Computed values

| Compound | Space group | Case | Functional | Remark | Result | experimental value |
|---|---|---|---|---|---|---|
| cobalt(II) telluride (CoTe) | P6$_{3}$/mmc | - | GGA-PBEsol | - | cell length a 3.851 Å; unit-cell parameter c 5.203 Å; calculated density 9.270 g/cm^3; average distance from each atom to its closest neighbor 2.576 Å | a = 3.892, c = 5.374 Å (powder, X-ray diffraction), density = 8.8 g/cm³ (hexagonal, 298 K) |
| ordered W$_{0.4}$Mo$_{0.6}$N | P$\bar{6}$m2 | +2.4% uniaxial strain parallel to [0001] | GGA-PBE | - | cell length a 2.854 Å; unit-cell parameter c 14.74 Å; calculated density 11.58 g/cm^3; average distance from each atom to its closest neighbor 2.188 Å; min. N–1NN distance 2.164 Å; longest center-to-vertex distance in the N coordination polyhedron 2.274 Å | - |
| Eu2Co15Ga2 | R-3m | - | PBE+U | - | cell length a 8.475 Å; unit-cell parameter c 12.26 Å | - |
| Li$_{2}$MnCoAs$_{2}$ | P$\bar{4}$m2 | - | GGA-PBE | doubtful | cell length a 3.808 Å; unit-cell parameter c 6.227 Å; calculated density 5.106 g/cm^3; average distance from each atom to its closest neighbor 2.493 Å; min. Li–1NN distance 2.688 Å; longest center-to-vertex distance in the Li coordination polyhedron 2.824 Å | - |